Calculated properties

band alignment in G0W0 (on r²SCAN's bands) gives the (010) surface of Na2CdCl4 (sodium cadmium chloride) (space group Pbam, #55) an ionization energy (G0W0) of 9.40 eV and an E_vac − E_CBM (G0W0, most stable face) of 2.87 eV.
r²SCAN+rVV10 predicts that intermetallic OsGa2 (space group Fddd, #70) has a mass density of 13.04 g/cc, an energy relative to competing phases of 29 meV per atom and an energy of cohesion of 5.10 eV per atom.
optB86b-vdW predicts that 3R-tungsten(IV) selenide (space group R3m, #160) has a net spin moment of 0.00 μ_B/atom.
DFT-r2SCAN predicts that BaNi2B2C (space group I4/mmm, #139) has a largest atomic magnetic moment of 0.08 Bohr magnetons, a magnetization of 0.02 T and a magnitude of the spin polarization at the Fermi level of 15 %.
DFT-r2SCAN gives NbAs2 (niobium diarsenide) (space group C2/m, #12) a formation energy from the elements of -0.61 eV per atom.
r²SCAN+rVV10 predicts that KGaF4 (potassium tetrafluorogallate) (space group P21/m, #11) has a cell volume per atom of 14.2 Å3/atom. When KGaF4 (Pnma) is measured, the volume is 14.56 Å³/atom (diffraction).
r²SCAN+rVV10 gives intermetallic Au6In3Pb (space group P-3m1, #164) a net spin moment of 0.00 μ_B/atom.
r²SCAN+rVV10 predicts that KSrPSe4 (space group P21/m, #11) has a mass density of 3.86 g/cc, an energy relative to competing phases of -6 meV per atom and an energy of cohesion of 3.63 eV per atom.